NiMo$_2$WB$_3$ (Cmcm) | r²SCAN | volume 10 Å³/atom
ordered Mg$_{0.25}$Hg$_{0.25}$Zn$_{0.5}$S (I$\bar{4}$2m) | HSE06 | volume 22 Å³/atom
Mg3BN3 (P63/mmc) | PBEsol | volume 12 Å³/atom; vs expt.: volume 12.46 Å³/atom (diffraction)
AlK$_3$Te$_3$ (P2$_1$/c) | r²SCAN | volume 38 Å³/atom
LTO lanthanum cuprate | r²SCAN | volume 14 Å³/atom; vs expt.: volume 13.63 Å³/atom (diffraction)
AuOsSc$_2$ (Fm$\bar{3}$m) | r2SCAN+rVV10 | volume 17 Å³/atom
Ruddlesden-Popper distrontium iridium tetroxide | r²SCAN | volume 14 Å³/atom; vs expt.: volume 13.89 Å³/atom (diffraction)
Al$_2$Zn$_3$Te$_6$ (C2) | r2SCAN+rVV10 | volume 30 Å³/atom
inverse spinel nickel gallate (Imma) | r2SCAN+U+rVV10 | volume 10 Å³/atom
Zn$_{24}$Ca$_7$GeO$_{32}$ (P1) | B3LYP | volume 13 Å³/atom
Al$_7$Ga$_{24}$ScN$_{32}$ (P1) | r2SCANh | volume 11 Å³/atom
SbTeSe$_4$ (P2) | r2SCAN+rVV10 | volume 28 Å³/atom